MgZn2O3 [Cmc21]; HSE06; calculated minimum direct band gap 3.41 eV; density ρ 4.73 g cm⁻³; decomposition energy (negative if stable) 25 meV per atom [expt.: MgZn2O3 (alloy, P63mc): band gap = 3.99 eV (film, optical transmission)]